1. wurtzite CdSe [P63mc]: DFT-r2SCAN volume 28.9 Å³ per atom [lab value: volume 28.05 Å³/atom (diffraction)]
2. CuO (cupric oxide) [P42/mmc, no. 131]: DFT-PBE volume 11.3 Å³ per atom [lab value: CuO (C2/c): volume 10.11 Å³/atom (diffraction)]
3. GaN4Sc3 [R-3m, no. 166], -2.4% biaxial strain in the (0001) plane: DFT-PBE volume 10.7 Å³ per atom
4. Mg2S3SeZn2 [P1, no. 1], Cm order with 58% unlike pairs: DFT-PBE (remark: doubtful: it relaxed to a cell whose proportions differ from the given one's by over 8%) volume 22.4 Å³ per atom
5. Ti3PdSi4 [Pm]: DFT-PBEsol volume 14.6 Å³ per atom
6. HgCl2 (mercury(II) chloride) [I-42d, no. 122]: DFT-PBE volume 36.7 Å³ per atom [lab value: HgCl2 (Pnma): volume 27.37 Å³/atom (diffraction)]
7. TiSi [Cmmm]: optB88-vdW volume 14.8 Å³ per atom
8. Ge4Si3Sn [P-43m, no. 215], -1% biaxial strain in the (001) plane: DFT-PBEsol volume 22.6 Å³ per atom